Computed values

L12 YPd3 (Pm-3m) by PET-OMAD-S (machine-learned potential) => heat of formation -0.87 eV per atom; vs measured: formation enthalpy = -316 kJ/mol (direct synthesis calorimetry)
Ag2Au5 (C2/c) by SG4 (remark: doubtful: it includes the strain energy of another functional's geometry) => heat of formation -0.02 eV per atom
W4CoCuAl10 (P4/mmm) by r2SCAN => heat of formation -0.15 eV per atom
VMnB6 (Cm) by r2SCAN => heat of formation -0.34 eV per atom
RuBaO4 (P2_1/c) by r2SCAN+rVV10 => heat of formation -1.83 eV per atom
SnPbCdZnRb4 (Cm) by PBEsol => heat of formation -0.14 eV per atom
Zn3Cu2Nb (P4/mmm) by MACE-MPA-0 (machine-learned potential) (remark: doubtful: it relaxed to a cell whose proportions differ from the given one's by over 8%) => heat of formation -0.10 eV per atom
Ni2WTiHf2Si6 (Cm) by PET-OMat-S (machine-learned potential) => heat of formation -0.44 eV per atom
Al2Cu4Ag (I4/mmm) by vdW-DF2 (remark: doubtful: it includes the strain energy of another functional's geometry) => heat of formation -0.04 eV per atom
Sr4SiGe3F4 (Pm) by r2SCAN => heat of formation -2.36 eV per atom
scandium antimonide (ScSb) (P6_3/mmc) by PBEsol => heat of formation -0.99 eV per atom; vs measured: ScSb (Fm-3m): formation enthalpy = -1.161 eV/atom (298 K, direct synthesis calorimetry)
In2YBa (P4/mmm) by PET-OMat-S (machine-learned potential) => heat of formation -0.44 eV per atom
InSc7N8 (P4/mmm) by r2SCAN+SOC => heat of formation -1.90 eV per atom
LaIrGe2Si (I4mm) by r2SCAN+SOC => heat of formation -0.79 eV per atom
Ga2VNb3C2 (P3m1) by HSE06 (remark: doubtful: it includes the strain energy of another functional's geometry) => heat of formation -0.64 eV per atom
Ag4Au (I4/mmm) by MS0 (remark: doubtful: it includes the strain energy of another functional's geometry) => heat of formation -0.03 eV per atom
PbCa2Br6 (C2/m) by r2SCAN+rVV10+SOC (remark: doubtful: it includes the strain energy of another functional's geometry) => heat of formation -2.04 eV per atom
Sc2YSb3 (I4/mmm) by r2SCAN-L (remark: doubtful: it includes the strain energy of another functional's geometry) => heat of formation -1.12 eV per atom
stannite HgCu2SiTe4 (I-42m) by vdW-DF2 => heat of formation -0.07 eV per atom
digallium pentatelluride (Ga2Te5) (I4/m) by r2SCAN => heat of formation -0.30 eV per atom
Zn6AuPt2 (C2/m) by r2SCAN+SOC (remark: doubtful: it includes the strain energy of another functional's geometry) => heat of formation -0.35 eV per atom
Hg4Mg6SeSTe8 (Pm) by PET-OMAD-S (machine-learned potential) => heat of formation -0.59 eV per atom
Co3MoTi4 (P4/mmm) by r2SCAN+rVV10 => heat of formation -0.24 eV per atom
Ag3PtMg2O6 (C2/m) by MACE-MPA-0 (machine-learned potential) => heat of formation -1.25 eV per atom
Sc3GaAl2N6 (Cm) by PET-MAD-S 1.6 (machine-learned potential) => heat of formation -1.58 eV per atom
Hg2Mg4SSe5 (Cm) by HSE06 => heat of formation -1.04 eV per atom
Sc4CS3 (I4/mmm) by LDA => heat of formation -1.85 eV per atom
PdPt5 (P4/mmm) by r2SCAN+SOC (remark: doubtful: it includes the strain energy of another functional's geometry) => heat of formation -0.01 eV per atom
Sb2As2Te3 (Pm) by PET-OMAD-S (machine-learned potential) (remark: doubtful: it includes the strain energy of another functional's geometry) => heat of formation -0.03 eV per atom
Al2Zn3Te6 (R3) by LDA (remark: doubtful: it includes the strain energy of another functional's geometry) => heat of formation -0.31 eV per atom
MgSb2F8 (C2/m), ultrathin sheet, layer count 1 by rVV10 => heat of formation -2.67 eV per atom
Ni2TiNa2S4 (C2/m) by PBEsol => heat of formation -1.01 eV per atom